Simulation summary

Crystal, Symmetry, Case, Theory, Remark, Result, measured
fluorite-type PtAl2, Fm-3m, "neutral Al vacancy, 24-atom cell, Al-rich", PBEsol, doubtful, formation energy E_f 2.6 eV, -
cubic ordered Sn0.75Si0.25C, #215, -, LDA, -, bulk modulus K 162 GPa, -
(11-20)-oriented trigonal PtK2C2 surface, #164, thickness t = 7.6 Å, vdW-DF-C09, -, E_vac − E_CBM 2.0 eV, -
rhombohedral ScAlO3 (scandium orthoaluminate), #161, "(11-20) slab, thickness t = 10.1 Å", PBEsol, -, E_vac − E_CBM 2.8 eV, -
CoAuIn2Al2, R-3m, "(11-20) surface, 4.2 Å film", r2SCAN, -, surface energy per unit area 1.0 J/m2, -
A15 GaNb3, -, "Al(Ga), 1/8 substitution", PBEsol, -, DOS near E_F (about ±0.4 eV) 1.254 states/eV per atom, -
monoclinic TiZr2SSe5, #8, "2D form, 1 monolayer", PBE+D3(BJ), -, cleaving energy 0.5 J/m2, -
orthorhombic BaS2 (barium disulfide), #65, -, PBE, -, average volume per atom 31 A^3/atom, BaS2 (C2/c): volume = 29.04 Å³/atom (diffraction)